First-principles data

crystal & space group & case & functional & remark & result & observed \\
\hline
fcc nickel & - & - & DFT-PBEsol & - & compression modulus 227 GPa & bulk modulus = 183 GPa (isothermal) \\
MgSiO3 post-perovskite & Cmcm & - & DD-RSH-CAM & - & computed lowest direct band-gap energy E$_{dir}$ 9.044 eV & MgSiO3 (enstatite, Pbca): band gap = 8.8 eV (300 K, normal-incidence specular reflectance) \\
rhombohedral BaNiGe$_2$ & R$\bar{3}$m & - & DFT-r2SCAN & - & average volume per atom 22 A^3/atom & - \\
monoclinic Rb$_2$HfCl$_4$Br$_2$ & C2/m & - & DFT-r2SCAN & - & average volume per atom 31 A^3/atom & - \\
rhombohedral BaPbPCl & R3m & - & optB88-vdW & - & average volume per atom 32 A^3/atom & - \\
monoclinic Ge$_2$SeTe & Cm & -1.5% biaxial strain in the (001) plane & DFT-r2SCAN & - & strain energy 2.101 meV per atom; average in-plane stress (σ$_{xx}$ + σ$_{yy}$)/2 (tensile > 0) -0.838 GPa & - \\
hexagonal BaHfSe$_3$ & P6$_3$/mmc & on the lattice of BaTiSe3 & DFT-PBEsol & doubtful & electronic DOS in a window of about ±0.2 eV centered on the Fermi energy 0.276 states/eV per atom & - \\
monoclinic C$_{12}$H$_{16}$CdN$_2$O$_8$ & C2/m & at 6 GPa & MACE-MPA-0+D3(BJ) (machine-learned potential) & doubtful: it relaxed to a cell whose proportions differ from the given one's by over 8% & average volume per atom 8 A^3/atom & C12H16CdN2O8 (C2/m) at ambient pressure: volume = 9.86 Å³/atom (293 K, diffraction) \\
orthorhombic Co$_4$PtPdNi$_2$ & Cmmm & at 10 GPa & vdW-DF-cx & - & electronic DOS in a window of about ±0.2 eV centered on the Fermi energy 1.091 states/eV per atom; degree of spin polarisation around E$_F$ -70.85 %; maximum site-projected spin moment 1.686 μB & - \\
Pb3CdSSe3 & Imm2 & +2% uniaxial strain along [100] & rVV10 & - & computed electronic band gap 0.8 eV & - \\
RhAl5 & P4/mmm & - & DFT-PBEsol & - & compression modulus 105 GPa & - \\
rhombohedral CuCN (cuprous cyanide) & R3m & - & rev-vdW-DF2 & - & harmonic mean of the directional hole effective masses 2.428 m_0; stiffness matrix element C11 12.20 GPa; stiffness matrix element C12 4.19 GPa; stiffness matrix element C13 8.86 GPa; stiffness matrix element C33 573.3 GPa & - \\
Ti3MoRu3Co & P4mm & - & TM & - & electronic DOS in a window of about ±0.2 eV centered on the Fermi energy 0.495 states/eV per atom; degree of spin polarisation around E$_F$ 5.03 %; maximum site-projected spin moment 1.465 μB & - \\
NbMoIr6 & P-6m2 & +2.4% uniaxial strain along [1-100] & WC & doubtful: the average over energy may be far from the value at the Fermi level itself, and can even change the other way & electronic DOS in a window of about ±0.2 eV centered on the Fermi energy 0.499 states/eV per atom & - \\
orthorhombic ScNbF$_8$ & Amm2 & - & DD-r2SCANH & - & computed lowest direct band-gap energy E$_{dir}$ 8.366 eV & - \\
monoclinic C$_4$H$_6$N$_2$S$_3$ & P2$_1$/c & - & DFT (LDA) & - & computed lowest direct band-gap energy E$_{dir}$ 2.693 eV & - \\
monoclinic Ag$_4$HgGe$_2$S$_7$ & Cc & - & DFT-PBEsol & - & conduction-band effective mass 0.09 m_0 & - \\
tetragonal SnZrGe$_2$O$_8$ & P$\bar{4}$2m & - & DFT-HSE06 & - & computed lowest direct band-gap energy E$_{dir}$ 2.931 eV & - \\
trigonal Mg$_3$S$_2$Te & P$\bar{3}$m1 & - & DFT-HSE06 & - & computed lowest direct band-gap energy E$_{dir}$ 1.749 eV & - \\
hexagonal TaTi$_3$Se$_6$Te$_2$ & P$\bar{6}$m2 & - & HSE06+D3(BJ) & doubtful: it includes the strain energy of another functional's geometry & enthalpy of formation -0.9 eV per atom & - \\
Zn3Al4Ga & R-3m & +1.2% shear strain between [1-100] and [11-20] & DFT-PBEsol & - & electronic DOS in a window of about ±0.2 eV centered on the Fermi energy 0.346 states/eV per atom; strain energy 0.063 meV per atom; shear component of the stress tensor 0.158 GPa & - \\
cubic WMo$_{15}$ & Pm$\bar{3}$m & - & DFT (LDA) & - & electronic DOS in a window of about ±0.4 eV centered on the Fermi energy 0.669 states/eV per atom & - \\
monoclinic AuBiTe & C2/c & +2.4% biaxial strain in the (001) plane & rev-vdW-DF2 & - & computed electronic band gap 0.2 eV & - \\
cubic CsVBr$_6$ & F$\bar{4}$3m & - & DFT-r2SCAN & doubtful & harmonic mean of the directional hole effective masses 1.485 m_0 & - \\
gurimite (barium orthovanadate) & - & - & DFT-HSE06 & - & lowest photon energy hν with α ≥ 10 μm⁻¹ 5.521 eV; reflectance at 589 nm 10.98 %; refractive index at a wavelength of 589 nm 1.991; extinction coefficient at 589 nm 0.000; refractive index at a wavelength of 193 nm 2.102; extinction coefficient at 193 nm 0.502 & - \\
cubic TaFe & Pm$\bar{3}$m & spins parallel & DFT-HSE06 & - & net magnetization 0.5 μ_B/atom & - \\
Ba3ZnN2O & P4/mmm & - & DFT-HSE06 & - & computed electronic band gap 1.3 eV & - \\
tetragonal BaCa$_3$Mg$_4$Sb$_4$H$_4$ & I4mm & - & DFT-PBEsol & doubtful: the gap is so narrow that the bands may be crossed or inverted & computed electronic band gap 0.1 eV & - \\
tetragonal BeGa$_2$Te$_4$ & I$\bar{4}$ & +2% biaxial strain in the (001) plane, other dimensions held & PET-OMat-S (machine-learned potential) & - & strain energy 5.372 meV per atom; average in-plane stress (σ$_{xx}$ + σ$_{yy}$)/2 (tensile > 0) 1.392 GPa & - \\
monoclinic C$_2$H$_6$Cd & P2$_1$/c & at 4 GPa & r2SCAN+D3(BJ) & - & average volume per atom 8 A^3/atom & C2H6Cd (P21/c) at ambient pressure: volume = 11.16 Å³/atom (150 K, diffraction) \\
C6H2F4O2 & P21/c & - & HSE06+D3 & - & computed lowest direct band-gap energy E$_{dir}$ 4.332 eV & - \\
orthorhombic Ag$_2$SiSeTe$_2$ & Cmc2$_1$ & -0.8% biaxial strain in the (100) plane & DFT-r2SCAN & - & a-axis length 13.26 Å; unit-cell parameter b 7.445 Å; c-axis length 6.852 Å; ρ 5.675 g/cm^3; avg. NN distance r$_{NN}$ 2.503 Å; d$_{min}$(Si–first shell) 2.354 Å & - \\